HgCdOTe (space group P-4), (001)-plane biaxial strain: +1.5% by MACE-MPA-0+D3(BJ) (machine-learned potential) -> volume 24.3 Å³ per atom
Pb3Hg2Se5 (space group R-3m) by MACE-MPA-0 (machine-learned potential) -> elastic constant C11 56.50 GPa, elastic constant C12 49.53 GPa, elastic constant C13 37.88 GPa, elastic constant C33 70.11 GPa, elastic constant C44 -0.19 GPa
Si<sub>2</sub>H<sub>2</sub>Cl<sub>4</sub> (space group P2<sub>1</sub>/c) by r2SCAN+rVV10 -> formation energy -0.91 eV per atom
Fe<sub>2</sub>Sr<sub>2</sub>O<sub>5</sub> (space group Pbcm), uniaxially strained by -0.8% along [010] by DFT-r2SCAN -> volume 13.4 Å³ per atom [experiment: unstrained Fe2Sr2O5 (Ima2): volume = 13.57 Å³/atom (diffraction)]
MgZnSiAl2 (space group I4mm), +1% uniaxial strain along [110] by DFT-r2SCAN -> lattice constant a 4.038 Å, lattice constant c 10.81 Å, density 3.235 g/cm³, mean distance to the nearest neighbour 2.544 Å, shortest distance from Mg to its first shell of neighbours 3.007 Å, longest distance from Mg to its first shell of neighbours 3.509 Å
GaInLi<sub>2</sub>Se<sub>2</sub>Te<sub>2</sub> (space group Aem2) by DFT-r2SCAN (remark: doubtful) -> hole mass (harmonic mean over directions) 0.883 m_e
Fr<sub>3</sub>HCl<sub>2</sub> (space group P-3m1) by DFT-r2SCAN -> shear modulus (Hill average) 5.50 GPa, Young's modulus (Hill average) 14.19 GPa, elastic constant C11 17.31 GPa, elastic constant C12 6.52 GPa, elastic constant C13 9.34 GPa
InTi<sub>4</sub>SiN<sub>2</sub> (space group P-6m2) by DFT-PBEsol -> calculated band gap 0.00 eV
AlGaCu<sub>2</sub>S<sub>4</sub> (space group I-4), uniaxially strained by -3% along [110] by DFT-r2SCAN -> calculated smallest direct gap 1.785 eV
Ru<sub>8</sub>Mn<sub>4</sub>SbAs<sub>3</sub> (space group Pm-3m) by vdW-DF -> net magnetic moment 1.00 μB per atom
Zn<sub>4</sub>Co<sub>3</sub> (space group R-3m) by WC -> spin polarisation near the Fermi level -55.43 %, largest spin moment on one atom 1.720 μB
Pt<sub>7</sub>Nb (space group Fm-3m) by MACE-MPA-0 (machine-learned potential) -> shear modulus (Hill average) 75.35 GPa, Young's modulus (Hill average) 205.6 GPa, elastic constant C11 322.5 GPa, elastic constant C12 217.6 GPa, elastic constant C44 96.00 GPa, Poisson's ratio (Hill average) 0.364
Zr2PdNi3Al2 (space group P3m1) by DFT-HSE06 -> calculated band gap 0.00 eV
alpha-niobium dioxide, under +1.2% shear between [001] and [110] by DFT-PBEsol (remark: without LO-TO splitting) -> highest zone-center phonon frequency 748 cm⁻¹
Ga<sub>2</sub>Ru (space group Fddd), biaxially strained by +1% in the (001) plane, cell otherwise fixed by DFT-HSE06 -> calculated smallest direct gap 1.528 eV, energy relative to the unstrained cell 2.932 meV/atom, mean in-plane stress, positive in tension 3.682 GPa
Pd<sub>5</sub>MnSi (space group P4/mmm), (001)-plane biaxial strain: +3.6% by DFT-PBEsol -> lattice constant a 4.032 Å, lattice constant c 6.485 Å, density 9.689 g/cm³, mean distance to the nearest neighbour 2.530 Å, shortest distance from Si to its first shell of neighbours 2.446 Å, longest distance from Si to its first shell of neighbours 2.446 Å
ordered Sc₂S₀.₅Se₀.₅Te₂ (space group Cm) by r2SCAN+D3(BJ) -> calculated band gap 0.89 eV
B<sub>7</sub>As<sub>3</sub>Sb<sub>4</sub> (space group R3), (0001)-plane biaxial strain: -1.2% by DFT-HSE06 -> volume 15.6 Å³ per atom
ZnCu<sub>3</sub>Ni<sub>4</sub> (space group I4/mmm), (100)-plane biaxial strain: -2.4% by WC (remark: doubtful: the average over energy may be far from the value at the Fermi level itself, and can even change the other way) -> density of states within about 0.2 eV of the Fermi level 1.162 states/eV per atom
ZnNa<sub>4</sub>P<sub>2</sub> (space group R-3m) by MACE-MPA-0 (machine-learned potential) -> formation energy -0.39 eV per atom
PdSrAs<sub>2</sub>O<sub>6</sub> (space group R3m) by DFT-PBEsol -> mean electron effective mass 0.93 electron masses
wurtzite mercury selenide (space group P6<sub>3</sub>mc) by PET-MAD-S 1.6 (machine-learned potential) -> formation energy -0.26 eV per atom [experiment: HgSe (F-43m): formation enthalpy = -10.4 kcal/mol (298 K)]
EuOH (space group R-3m) by SevenNet-l3i5 (machine-learned potential) -> volume 14.4 Å³ per atom
C<sub>5</sub>H<sub>4</sub>F<sub>2</sub>OS<sub>2</sub> (space group C2/c), (100)-plane biaxial strain: +0.5% by HSE06+D3 -> calculated smallest direct gap 4.533 eV
Cs2MgSi (space group Cmcm) by DFT-HSE06 -> calculated smallest direct gap 0.685 eV
ordered Hf<sub>0.25</sub>Zr<sub>0.75</sub>O<sub>2</sub> (space group P-4m2) by DFT-r2SCAN -> volume 11.2 Å³ per atom
CsK2TlCl4 (space group P2/m), +1% biaxial strain in the (010) plane by DFT-r2SCAN -> onset of strong absorption (10 per μm) 4.889 eV, reflectance at 589 nm 7.195 %, refractive index at 589 nm 1.733, extinction coefficient at 589 nm 0.000, refractive index at 193 nm 1.447, extinction coefficient at 193 nm 0.785
ScCoSiC (space group Pmc21) by MACE-MPA-0 (machine-learned potential) -> formation energy -0.20 eV per atom
Zr<sub>6</sub>C (space group P-31m) by DFT-r2SCAN -> density of states within about 0.2 eV of the Fermi level 0.768 states/eV per atom
IF5 (space group Cmc21), at 3 GPa by HSE06+D3 -> lattice constant a 6.271 Å, lattice constant b 6.692 Å, lattice constant c 8.218 Å, density 4.273 g/cm³, mean distance to the nearest neighbour 1.861 Å, shortest distance from I to its first shell of neighbours 1.813 Å [experiment: IF5 (C2/c) at ambient pressure: density = 3.75 g/cm³ (273 K)]
AlB2-type titanium diboride (space group P6/mmm) by DFT (LDA) -> density of states within about 0.2 eV of the Fermi level 0.131 states/eV per atom
Mo<sub>2</sub>VZrN<sub>4</sub> (space group P2/m), P2/m ordering, 67% unlike pairs by DFT-PBEsol -> density of states within about 0.4 eV of the Fermi level 0.437 states/eV per atom, energy relative to the P2/m order with 44% unlike pairs -7.023 meV/atom